DFT results

MgZr₃ (space group P6₃/mmc) by PET-OMAD-S (machine-learned potential) => formation energy from the elements 0.02 eV atom⁻¹
HgCdSTe (space group R3m) by r2SCAN meta-GGA => volume 30.5 A^3/atom
BaMg2Sb2 (space group I4/mmm) by HSEsol => theoretical electronic band gap 0.78 eV
InAl2SbAs2 (space group P3m1) by SCAN => CBM effective mass 0.07 m0
CuNi3 (space group Fmmm) by r2SCAN meta-GGA => density 9.286 g/cc, mean nearest-neighbour distance 2.471 Å, mean interatomic distance between copper and its 12 nearest neighbouring atoms 2.474 Å
SrLaAgIn (space group F-43m) by GGA-PBEsol => C44 27.11 GPa, Voigt-Reuss-Hill Poisson ratio ν_VRH 0.320, speed of sound (longitudinal, polycrystalline) 3.273 km/s, polycrystalline shear wave velocity 1.684 km/s, Debye characteristic temperature from elastic data 182.6 K
BaSi2 (space group P63mc) by WC => electronic DOS in a window of about ±0.2 eV centered on the Fermi energy 0.204 states/eV per atom
BaZnTe₂O₇ (space group Ama2), at 5 GPa by SevenNet-l3i5 (machine-learned potential) => volume 13.9 A^3/atom; vs experiment: BaZnTe2O7 (Ama2) at ambient pressure: volume 14.12 Å³/atom (296 K, diffraction)